Crystal	Space group	Case	expt.	Theory	Atomic volume [Å³ per atom]
HfV2CN2	I4mm, #107	-	-	DFT-HSE06	9.9
GeSc2Se4	R3m	-	-	r²SCAN+rVV10	24.5
MgAgBi	P4/nmm	-	-	r²SCAN+rVV10	23.2
aluminum thiophosphate (AlPS4)	I-4, #82	under biaxial strain of +0.5% in the (001) plane	unstrained AlPS4 (P222): volume = 23.99 Å³/atom (diffraction)	DFT (LDA)	20.9
FrRb2Ag3P2	R-3m, #166	-	-	PET-MAD-S 1.6 (machine-learned potential)	30.3
Au2SiSe3	Cmc2_1, #36	-	-	DFT-PBEsol	25.3
CuHg2InTe4	I-42m, #121	-	-	DFT (LDA)	30.9
NbNi2	I4/mmm, #139	-	-	DFT-r2SCAN	13.0
BaCuAgVS4	C2, #5	-	-	HSE12	23.3
Sr3CaZn2N3Cl3	Cm, #8	-	-	DFT-PBEsol	19.0
Hf3Sc5In	Imm2, #44	-	-	MACE-MPA-0 (machine-learned potential)	22.9
wurtzite GaN	P63mc	-	volume = 11.52 Å³/atom (diffraction)	GAM	12.1
C3S2	Cmce	at 1 GPa	-	optPBE-vdW	19.9
Ir2C	Pnnm, #58	-	-	HISS	11.7
Zr4NiSn	I422, #97	-	-	r²SCAN+rVV10	20.5
Y3NbRu4	P4/mmm, #123	-	-	DFT-PBEsol	18.0